First-principles data

K2AgBr5 (I4mm) by HSE06 -> cell volume per atom 34 Å³/atom
InSbSe3 (Pnma) by PET-OMAD-S (machine-learned potential) -> cell volume per atom 26 Å³/atom
hexagonal La2O3 (P-3m1) by r2SCAN+D4 -> cell volume per atom 16 Å³/atom [experimental value: La2O3 (Ia-3): volume 18.62 Å³/atom (diffraction)]
CoPTe (P2_13) by r2SCAN -> cell volume per atom 17 Å³/atom
PbCrO4 (I4_1/a) by HSE06 -> cell volume per atom 14 Å³/atom [experimental value: PbCrO4 (P21/c): volume 14.67 Å³/atom (diffraction)]
RuRh2Pt6 (C2/m) by PET-OMAD-S (machine-learned potential) -> cell volume per atom 14 Å³/atom
SiCO4 (P1) by PBEsol -> cell volume per atom 12 Å³/atom
Hf3Fe4In (C2/m) by r2SCAN -> cell volume per atom 15 Å³/atom
IrBi2 (C2/m) by MACE-MPA-0 (machine-learned potential) -> cell volume per atom 27 Å³/atom
In2GaP2As (P-3m1) by r2SCAN -> cell volume per atom 20 Å³/atom
Sr2Cu2In2Se3S3 (Cm) by PBEsol -> cell volume per atom 22 Å³/atom
Rh6CoNiAl8 (I4/mmm) by MACE-MPA-0 (machine-learned potential) -> cell volume per atom 13 Å³/atom